Computed values

LAK run on YRu2Ge2 (space group I4/mmm, no. 139) finished: atomic volume = 18.3 A^3/atom; vs observed: volume = 17.56 Å³/atom (diffraction)
PBEsol run on In2SnS5 (space group P1, no. 1) finished: bulk modulus B = 16 GPa
MS2 run on Al2AsSb (space group P-4m2, no. 115), under uniaxial strain of -1.5% in the [110] direction, other dimensions fixed finished: energy relative to the unstrained structure = 1.863 meV atom⁻¹, longitudinal stress in uniaxial tension (+) or compression (−) = -1.527 GPa
MACE-MPA-0 (machine-learned potential) run on MnPd2Pt (space group P4/mmm, no. 123) (remark: without LO-TO splitting) finished: highest-frequency Γ mode without LO–TO splitting = 193 1/cm
PET-MAD-S 1.6 (machine-learned potential) run on scheelite-type BaWO4, -2% isotropic strain within the (001) plane finished: atomic volume = 16.5 A^3/atom
r2SCAN run on RbKPdBr4 (space group Pmmm, no. 47), shear strain of +3.38% between the [001] and [100] directions finished: computed Eg = 1.50 eV
HSE06+D3(BJ) run on ZrTi2S5Se (space group P3m1) finished: frequency of the lowest Γ-point optical mode (negative values denote imaginary frequencies) = 35.97 1/cm
r2SCAN run on CsOsF6 (space group R-3m, no. 166) finished: atomic volume = 18.6 A^3/atom
r2SCAN+SOC run on Ba2Tl2O5 (space group Ima2, no. 46), -1.2% isotropic strain within the (001) plane finished: energy relative to the unstrained structure = 2.405 meV atom⁻¹, average in-plane stress (σxx + σyy)/2 (tensile > 0) = -1.758 GPa
PBEsol run on CsBiO2 (space group C2/c, no. 15) finished: static relative permittivity = 12.2
LDA run on Ba2Al2Se5 (space group P-3m1, no. 164) (remark: without LO-TO splitting) finished: highest-frequency Γ mode without LO–TO splitting = 434 1/cm
r2SCAN+D3(BJ)-ATM run on B3AlN3As (space group Cm) finished: enthalpy of formation = -0.67 eV/atom
HSE06 run on RbZnScBr6 (space group P312) finished: bulk modulus B = 15 GPa
r2SCAN run on YAsO2S (space group P3m1) finished: me* = 0.62 m0
PET-OMat-S (machine-learned potential) run on Ti2NiSi2 (space group P4/mbm, no. 127) finished: atomic volume = 14.0 A^3/atom
HISS run on BiFeB2O6 (space group R-3) (remark: not the ground state) finished: C33 = 191.1 GPa, C44 = 68.71 GPa, largest atomic spin magnetic moment = 4.294 μ_B, Poisson's ratio νH in the Hill approximation = 0.314, longitudinal acoustic velocity (polycrystalline average) = 6.742 km s⁻¹, transverse wave speed cT in a polycrystalline solid = 3.510 km s⁻¹
r2SCAN run on Ag5InF8 (space group I-4, no. 82) (remark: doubtful) finished: directionally averaged hole effective mass (harmonic mean) = 3.275 m0
LDA run on Zr3In2Si (space group P4/mmm, no. 123), cell parameters taken from Zr3In2Al finished: computed Eg = 0.00 eV
r2SCAN run on La2CoNi5Cu4 (space group Cmmm, no. 65) finished: average distance between Co and its 8 nearest neighbours = 2.496 angstrom
HSE06 run on Ta2NbRuN4 (space group Pmm2, no. 25) finished: enthalpy of formation = -0.73 eV/atom
PET-OMAD-S (machine-learned potential) run on CdZn3Se3Te (space group Pmm2, no. 25) (remark: without LO-TO splitting) finished: highest-frequency Γ mode without LO–TO splitting = 218 1/cm
PBEsol run on Pb6SiO8 (space group F-43m, no. 216) finished: atomic volume = 19.7 A^3/atom
SevenNet-0 (machine-learned potential) run on CaGeSeO6 (space group P312) finished: frequency of the lowest Γ-point optical mode (negative values denote imaginary frequencies) = 170.3 1/cm
DD-RSH-CAM run on 3R-WS2 (space group R3m, no. 160) finished: computed minimum direct band gap = 2.492 eV; vs observed: smallest direct gap = 2.06 eV (3R, 77 K, A exciton transition energy, exciton binding not added)